Calculated properties

NaAlTe2 [I4/mcm], +3% uniaxial strain along [100] by PBEsol => c-axis length 6.769 Å, density 4.523 g/cm3, ⟨d$_{NN}$⟩ 2.824 Å, shortest bond length from Te to its first coordination sphere 2.647 Å, maximum first-shell Te–neighbour separation r$_{max}$ 2.647 Å; vs measured: unstrained NaAlTe2 (I4/mcm): c = 6.71 Å
ZrTa$_3$Si$_4$ [Pm] by PET-OMat-S (machine-learned potential) => volume 15.9 Å³/atom
HfZrGe$_2$O$_8$ [I$\bar{4}$], biaxially strained by +1% in the (001) plane by SevenNet-l3i5+D3(BJ) (machine-learned potential) => volume 10.7 Å³/atom
manganese(II) oxide (MnO) [R$\bar{3}$m] by PBE => net magnetization 0.00 μ_B/atom
NbSiC$_2$ [P6$_3$mc] by MACE-MPA-0 (machine-learned potential) => enthalpy of formation 0.06 eV atom⁻¹
BaTi$_2$FeF$_{11}$ [I4/m] by PBE+U => largest local magnetic moment (spin contribution) 3.770 μ_B
Pb$_3$SnRu$_2$O$_9$ [P4/mmm], biaxially strained by +0.5% in the (110) plane by PBE (remark: doubtful: the average over energy may be far from the value at the Fermi level itself, and can even change the other way) => DOS within ~0.4 eV of E$_F$ 0.354 states/eV per atom, spin polarization near E$_F$ -19.27 %
Ho$_8$Nd$_4$Mn$_5$Bi [Immm] by PBE => cell parameter a 9.623 Å, unit cell dimension b 9.815 Å, c-axis length 9.945 Å
MgSn$_2$O$_3$, two-dimensional (2D) nanosheet, uniaxial strain of +4% parallel to the shortest primitive vector by LDA => strain energy per atom 13.95 meV atom⁻¹, uniaxial stress as force per unit width (positive for tension) 3.156 N/m
InAl$_2$P$_3$ [P3m1], biaxially strained by -3.6% in the (0001) plane by PBEsol => electron band mass 0.33 mₑ
ReSTe [F$\bar{4}$3m] by AM05 => Voigt–Reuss–Hill shear modulus 45.38 GPa, isotropic Young's modulus in the Voigt–Reuss–Hill (VRH) scheme 113.9 GPa, C$_{11}$ 131.3 GPa, C$_{12}$ 50.44 GPa, C$_{44}$ 49.02 GPa, ν$_{VRH}$ 0.255
IrRh$_2$Sn [I4/mmm] by r2SCAN => volume 15.3 Å³/atom
CoPb$_2$TeO$_6$ [Fm$\bar{3}$m], (001) plane strained biaxially by +3%, remaining dimensions unchanged by PBE (remark: not the ground state) => ⟨d$_{NN}$⟩ 2.170 Å, shortest bond length from Pb to its first coordination sphere 2.901 Å, maximum first-shell Pb–neighbour separation r$_{max}$ 2.942 Å
Mn$_5$Ga$_3$Al$_2$ [C2/m], ferromagnetic (010) planes stacked antiferromagnetically by r2SCAN (remark: doubtful: it includes the strain energy of another functional's geometry) => energy difference ΔE with respect to the ferromagnetically initialised state 4.39 meV per Mn atom
MnHgSSe [P3m1], at 2 GPa by PBEsol => volume 24.2 Å³/atom
SnPtS$_4$ [P3m1], biaxially strained by +0.8% in the (0001) plane by LDA => strain energy per atom 1.435 meV atom⁻¹, mean in-plane normal stress in the tension-positive convention 1.500 GPa
2H-aluminum phosphide, biaxially strained by -1% in the (0001) plane by GW (G₀W₀@PBE) => computed energy gap 2.80 eV; vs measured: unstrained AlP (phase not stated): band gap = 2.45 eV (approximate)
MgSc$_2$PbO$_6$ [Imm2] by PBEsol => hole conductivity effective mass (directional harmonic mean) 0.950 mₑ
W4Mo3N7 [P-6m2], -1.2% biaxial strain in the (11-20) plane by PBEsol => volume 9.9 Å³/atom
pyrite-type nickel disulfide by r2SCAN => DOS within ~0.4 eV of E$_F$ 0.718 states/eV per atom
CdHgBr4 [C2/m] by LDA => electron band mass 0.23 mₑ
2H-tungsten diselenide [P6$_3$/mmc], biaxially strained by -3.6% in the (0001) plane by GFN1-xTB (tight binding) => lowest Γ-point phonon frequency excluding acoustic modes (imaginary reported as negative) 26.82 cm^-1
21R-silicon carbide [R3m], (11$\bar{2}$0) plane strained biaxially by +1.5%, remaining dimensions unchanged by PET-OMAD-S+D3(BJ) (machine-learned potential) => strain energy per atom 7.899 meV atom⁻¹, mean in-plane normal stress in the tension-positive convention 8.051 GPa
ZnCdSSe [Pm], uniaxial [010] strain of +2% by PBE => hole conductivity effective mass (directional harmonic mean) 0.265 mₑ, strain energy per atom 1.677 meV atom⁻¹, σ (uniaxial, tension positive) 1.161 GPa